compound; symmetry; case; method; remark; mean atomic volume [Å^3/atom]; observed
LaHf₂Zn₃In₆; #12; -; rev-vdW-DF2; -; 21; -
RuRh₃; #47; -; GGA-PBEsol; -; 13; -
Pb₂CdSnTe₄; #99; (110) biaxial strain, ε = -1.6%; r2SCAN+SOC; -; 32; -
Mg₃YPd₄; #123; -; OFR2; -; 17; -
Mg₃HgTe₄; #215; at 4 GPa; GGA-PBEsol; -; 31; -
InAlPAs; #25; [001] axis strained uniaxially by +0.75%; r²SCAN; -; 24; -
Hf₂ZrSeTe₅; #156; at 8 GPa; r2SCAN+D3(BJ); -; 25; -
Al₄TeSeS₂; #160; at 1 GPa; vdW-DF3-opt2; -; 24; -
AuGaO₂; #194; -; MACE-MPA-0 (machine-learned potential); -; 13; -
Ag3BiS4; C2/m; -; MACE-MPA-0 (machine-learned potential); -; 21; -
GeSi7C2; R3m; -; HSE12s; -; 16; -
LaCuSeTe; #166; -; r2SCANh; -; 28; -
CsC₂O₂; #12; [010] axis strained uniaxially by +2.4%; MACE-MPA-0 (machine-learned potential); doubtful: it relaxed to a cell whose proportions differ from the given one's by over 8%; 20; -
BaAg₂SnS₂Se₂; #5; (001) biaxial strain, ε = +1%; GGA-PBEsol; -; 26; -
SiSSe; C2/m; at 2 GPa; r2SCAN+D3(BJ); -; 24; -
ZrAs₂O₆F₂; #164; -; rVV10; -; 15; -
Al2Se3; Imm2; -; GGA-PBEsol; -; 25; Al2Se3 (Cc): volume = 24.63 Å³/atom (diffraction)
FeN₄; #2; (001) biaxial strain, ε = -1%; PET-OMat-S (machine-learned potential); -; 7; -
Li₂HfIn₃; #123; -; LDA; -; 18; -
LuGaF₆; #148; -; SevenNet-0 (machine-learned potential); -; 16; -
CdZnSn₂Sb₄; #82; at 4.5 GPa; Hartree-Fock+SOC; -; 32; -
cuprite (Cu₂O); -; -; optB88-vdW; -; 13; volume = 12.96 Å³/atom (diffraction)
BBr₃; #176; at 4 GPa; PET-OMAD-S+D3(BJ) (machine-learned potential); -; 22; BBr3 (P63/m) at ambient pressure: volume = 30.65 Å³/atom (diffraction)
SrAl₂S₄; #97; -; PET-OMat-S (machine-learned potential); -; 24; -
ZrTaIr6; P4/mmm; -; GGA-PBEsol; -; 15; -
Na₃As; #194; -; PET-OMAD-S (machine-learned potential); -; 25; volume = 25.17 Å³/atom (diffraction)
Mg₂SnS₃O; #8; -; r2SCAN+D3(BJ); -; 21; -
MgZr₄Zn; #123; -; BEEF-vdW; -; 22; -
Ru₂GeSb; #26; -; r²SCAN; -; 17; -
Rb2AgTlI4; P2/m; -; HSE; -; 45; -
MgZn2P2; P-3m1; -; r2SCAN50; -; 17; -
rhombohedral Bi₂Te₃; #166; at 4.5 GPa; r2SCAN+D3(BJ); -; 32; Bi2Te3 (R-3m) at ambient pressure: volume = 33.87 Å³/atom (diffraction)